{"compound": "ordered Cs0.5KRb0.5AuP", "space_group": "Pm", "system": "+2% biaxial strain in the (001) plane", "method": "HSE06 hybrid DFT", "lattice constant a [Å]": 6.453, "lattice constant b [Å]": 6.624, "lattice constant c [Å]": 6.301, "density [g/cm³]": 4.877, "mean distance to the nearest neighbour [Å]": 2.916, "shortest distance from Rb to its first shell of neighbours [Å]": 3.471}
{"compound": "Sc2O", "space_group": "I41/amd", "method": "r2SCAN meta-GGA", "lattice constant a [Å]": 4.370, "lattice constant c [Å]": 9.744, "density [g/cm³]": 3.781, "mean distance to the nearest neighbour [Å]": 2.192}
{"compound": "Mo3Rh5", "space_group": "Amm2", "method": "r2SCAN meta-GGA", "lattice constant a [Å]": 4.371, "lattice constant b [Å]": 5.453, "lattice constant c [Å]": 9.559, "density [g/cm³]": 11.69, "mean distance to the nearest neighbour [Å]": 2.691, "mean distance from Mo to its 12 nearest neighbours [Å]": 2.723}
{"compound": "Sr2Hf3O8", "space_group": "C2/m", "method": "r2SCAN meta-GGA", "lattice constant a [Å]": 11.86, "lattice constant b [Å]": 6.516, "lattice constant c [Å]": 5.451, "density [g/cm³]": 7.069, "mean distance to the nearest neighbour [Å]": 2.126, "β of the conventional cell [°]": 110.7}
{"compound": "MoFe2Ni", "space_group": "P4/mmm", "system": "at 2.5 GPa", "method": "r2SCAN meta-GGA", "remark": "doubtful", "lattice constant a [Å]": 3.585, "lattice constant c [Å]": 3.675, "density [g/cm³]": 9.363, "mean distance to the nearest neighbour [Å]": 2.535, "mean distance from the Mo site to its 12 nearest neighbours [Å]": 2.556}
{"compound": "TiMnTe4", "space_group": "P-3m1", "system": "at 2 GPa", "method": "r2SCAN+rVV10", "lattice constant a [Å]": 3.794, "lattice constant c [Å]": 12.32, "density [g/cm³]": 6.633, "mean distance to the nearest neighbour [Å]": 2.712, "shortest distance from Te to its first shell of neighbours [Å]": 2.669, "longest distance from Te to its first shell of neighbours [Å]": 2.755}
{"compound": "In2BiSbS2", "space_group": "Cm", "method": "r2SCAN+D3(BJ)", "lattice constant a [Å]": 12.29, "lattice constant b [Å]": 4.037, "lattice constant c [Å]": 7.877, "density [g/cm³]": 5.793, "mean distance to the nearest neighbour [Å]": 2.644, "β of the conventional cell [°]": 113.6}
{"compound": "ordered Sn0.125Si0.875C", "space_group": "F-43m", "method": "r2SCAN meta-GGA", "lattice constant a [Å]": 8.891, "density [g/cm³]": 3.887, "mean distance to the nearest neighbour [Å]": 1.900}
{"compound": "Nb6WZn", "space_group": "I4/mmm", "method": "r2SCAN meta-GGA", "lattice constant a [Å]": 4.625, "lattice constant c [Å]": 12.97, "density [g/cm³]": 9.655, "mean distance to the nearest neighbour [Å]": 2.813}
{"compound": "BaSrMgWO6", "space_group": "F-43m", "system": "at 7.5 GPa", "method": "r2SCAN meta-GGA", "lattice constant a [Å]": 7.897, "density [g/cm³]": 7.137, "mean distance to the nearest neighbour [Å]": 2.103, "shortest distance from Mg to its first shell of neighbours [Å]": 2.032, "longest distance from Mg to its first shell of neighbours [Å]": 2.032, "change in volume [%]": -4.624}
{"compound": "Pb", "space_group": "Fm-3m", "method": "DFT (PBEsol)", "lattice constant a [Å]": 4.928, "density [g/cm³]": 11.50, "mean distance to the nearest neighbour [Å]": 3.484, "shortest distance from Pb to another atom [Å]": 3.484, "measured": "a = 4.95 Å (fcc (A1), 293 K, 99.99% purity, X-ray diffraction), density = 11340 kg/m³ (sheet)"}
{"compound": "CdZn3O4", "space_group": "R3m", "system": "-2.4% biaxial strain in the (11-20) plane", "method": "HSE06 hybrid DFT", "lattice constant a [Å]": 3.262, "lattice constant c [Å]": 32.12, "density [g/cm³]": 6.122, "mean distance to the nearest neighbour [Å]": 1.973, "shortest distance from Cd to its first shell of neighbours [Å]": 2.118, "longest distance from Cd to its first shell of neighbours [Å]": 2.177}
{"compound": "ordered GeS0.5Te1.5", "space_group": "Cm", "system": "+1.6% biaxial strain in the (001) plane", "method": "r2SCAN+D3(BJ)", "remark": "doubtful: a label or description may not fit the structure that was computed", "lattice constant a [Å]": 11.70, "lattice constant c [Å]": 6.674, "density [g/cm³]": 4.466, "mean distance to the nearest neighbour [Å]": 2.429, "shortest distance from Ge to its first shell of neighbours [Å]": 2.262, "longest distance from Ge to its first shell of neighbours [Å]": 2.262}
{"compound": "B2NP", "space_group": "P-4m2", "system": "-1.5% biaxial strain in the (110) plane", "method": "r2SCAN meta-GGA", "lattice constant a [Å]": 2.892, "lattice constant c [Å]": 8.041, "density [g/cm³]": 3.290, "mean distance to the nearest neighbour [Å]": 1.737, "shortest distance from B to its first shell of neighbours [Å]": 1.662, "longest distance from B to its first shell of neighbours [Å]": 1.874}
{"compound": "Ta2V3Cr", "space_group": "R-3m", "method": "r2SCAN meta-GGA", "lattice constant a [Å]": 5.020, "lattice constant c [Å]": 12.04, "density [g/cm³]": 10.74, "mean distance to the nearest neighbour [Å]": 2.616}
{"compound": "ordered Sc0.5Al0.5N", "space_group": "P4/nmm", "system": "at 3 GPa", "method": "HSE06 hybrid DFT", "lattice constant a [Å]": 3.060, "lattice constant c [Å]": 8.394, "density [g/cm³]": 4.223, "mean distance to the nearest neighbour [Å]": 1.999, "shortest distance from Al to its first shell of neighbours [Å]": 1.916, "longest distance from Al to its first shell of neighbours [Å]": 2.164}
{"compound": "LiTa3O8", "space_group": "C2/c", "method": "r2SCAN meta-GGA", "lattice constant a [Å]": 9.429, "lattice constant b [Å]": 11.56, "lattice constant c [Å]": 5.045, "density [g/cm³]": 8.185, "mean distance to the nearest neighbour [Å]": 1.920, "β of the conventional cell [°]": 90.94, "measured": "a = 9.413, b = 11.522, c = 5.05 Å (X-ray diffraction, on the paper's own axes)"}
{"compound": "alpha-MoTe2", "system": "+2% uniaxial strain along [0001]", "method": "r2SCAN+rVV10", "lattice constant a [Å]": 3.538, "lattice constant c [Å]": 14.46, "density [g/cm³]": 7.442, "mean distance to the nearest neighbour [Å]": 2.722, "shortest distance from Te to its first shell of neighbours [Å]": 2.722, "longest distance from Te to its first shell of neighbours [Å]": 2.722, "measured": "unstrained MoTe2 (2H, P63/mmc): a = 3.521, c = 13.966 Å (XRD); unstrained MoTe2 (P63/mmc): density = 7.7 g/cm³"}
{"compound": "CdI2-type HfSe2", "method": "r2SCAN+D3(BJ)", "lattice constant a [Å]": 3.745, "lattice constant c [Å]": 6.198, "density [g/cm³]": 7.422, "mean distance to the nearest neighbour [Å]": 2.662, "shortest distance from Se to its first shell of neighbours [Å]": 2.662, "longest distance from Se to its first shell of neighbours [Å]": 2.662, "measured": "a = 3.748 Å (CdI2 type), density = 7.46 g/cm³"}
{"compound": "Sr2CaMg3", "space_group": "P4/mmm", "method": "r2SCAN meta-GGA", "lattice constant a [Å]": 4.116, "lattice constant c [Å]": 12.42, "density [g/cm³]": 2.274, "mean distance to the nearest neighbour [Å]": 3.532}
{"compound": "VIrCo", "space_group": "P63/mmc", "method": "r2SCAN meta-GGA", "lattice constant a [Å]": 4.039, "lattice constant c [Å]": 5.222, "density [g/cm³]": 13.60, "mean distance to the nearest neighbour [Å]": 2.425, "shortest distance from V to its first shell of neighbours [Å]": 2.332, "longest distance from V to its first shell of neighbours [Å]": 2.672}
{"compound": "ordered Mg0.6Zn0.4Te", "space_group": "I-4m2", "method": "r2SCAN meta-GGA", "lattice constant a [Å]": 4.460, "lattice constant c [Å]": 31.84, "density [g/cm³]": 4.413, "mean distance to the nearest neighbour [Å]": 2.719}
{"compound": "Zn3V2O8", "space_group": "P-1", "system": "at 10 GPa", "method": "r2SCAN meta-GGA", "lattice constant a [Å]": 5.200, "lattice constant b [Å]": 4.836, "lattice constant c [Å]": 6.430, "density [g/cm³]": 5.175, "mean distance to the nearest neighbour [Å]": 1.765, "shortest distance from V to its first shell of neighbours [Å]": 1.689, "measured": "Zn3V2O8 (Cmce) at ambient pressure: density = 5000 kg/m³"}
{"compound": "AsF3", "space_group": "Pna21", "system": "at 3 GPa", "method": "r2SCAN+D3(BJ)", "lattice constant a [Å]": 6.447, "lattice constant b [Å]": 4.836, "lattice constant c [Å]": 6.915, "density [g/cm³]": 4.064, "mean distance to the nearest neighbour [Å]": 1.752, "shortest distance from As to its first shell of neighbours [Å]": 1.749}
{"compound": "Hf4Fe", "space_group": "I4/m", "system": "at 6 GPa", "method": "DFT (PBEsol)", "lattice constant a [Å]": 7.555, "lattice constant c [Å]": 3.150, "density [g/cm³]": 14.22, "mean distance to the nearest neighbour [Å]": 2.668, "mean distance from the Hf site to its 12 nearest neighbours [Å]": 2.986}
{"compound": "SrPd3Au2", "space_group": "Cmmm", "method": "r2SCAN meta-GGA", "lattice constant a [Å]": 5.519, "lattice constant b [Å]": 9.562, "lattice constant c [Å]": 4.471, "density [g/cm³]": 11.27, "mean distance to the nearest neighbour [Å]": 2.818, "mean distance from Sr to its 18 nearest neighbours [Å]": 3.430}
{"compound": "AlB2N3", "space_group": "Imm2", "system": "at 4 GPa", "method": "r2SCAN meta-GGA", "lattice constant a [Å]": 2.711, "lattice constant b [Å]": 8.144, "lattice constant c [Å]": 3.899, "density [g/cm³]": 3.496, "mean distance to the nearest neighbour [Å]": 1.609, "shortest distance from B to its first shell of neighbours [Å]": 1.566}
{"compound": "Au3AgZn4", "space_group": "R-3m", "system": "at 20 GPa", "method": "r2SCAN meta-GGA", "lattice constant a [Å]": 4.281, "lattice constant c [Å]": 21.00, "density [g/cm³]": 14.35, "mean distance to the nearest neighbour [Å]": 2.604, "shortest distance from Zn to its first shell of neighbours [Å]": 2.591, "longest distance from Zn to its first shell of neighbours [Å]": 3.028}
{"compound": "CaZn2P2", "space_group": "P-3m1", "system": "-3% biaxial strain in the (0001) plane", "method": "DFT (PBEsol)", "lattice constant a [Å]": 3.867, "lattice constant c [Å]": 6.846, "density [g/cm³]": 4.360, "mean distance to the nearest neighbour [Å]": 2.456, "shortest distance from Zn to its first shell of neighbours [Å]": 2.355, "longest distance from Zn to its first shell of neighbours [Å]": 2.519, "measured": "unstrained CaZn2P2 (CaAl2Si2 type, P-3m1): a = 4.038, c = 6.836 Å (X-ray diffraction)"}
{"compound": "Pb4CdTeSe4", "space_group": "I4/m", "method": "r2SCAN meta-GGA", "lattice constant a [Å]": 9.755, "lattice constant c [Å]": 6.160, "density [g/cm³]": 7.845, "mean distance to the nearest neighbour [Å]": 2.956}
{"compound": "HgI2Cl", "space_group": "P1", "method": "HSE06+D3", "lattice constant a [Å]": 7.012, "lattice constant b [Å]": 7.317, "lattice constant c [Å]": 7.645, "density [g/cm³]": 5.028, "mean distance to the nearest neighbour [Å]": 2.491, "mean distance from Cl to its nearest neighbour [Å]": 2.326}
{"compound": "BaPdSe", "space_group": "Cmcm", "method": "r2SCAN meta-GGA", "lattice constant a [Å]": 4.529, "lattice constant b [Å]": 7.841, "lattice constant c [Å]": 8.691, "density [g/cm³]": 6.946, "mean distance to the nearest neighbour [Å]": 2.875, "mean distance from Se to its 3 nearest neighbours [Å]": 2.614}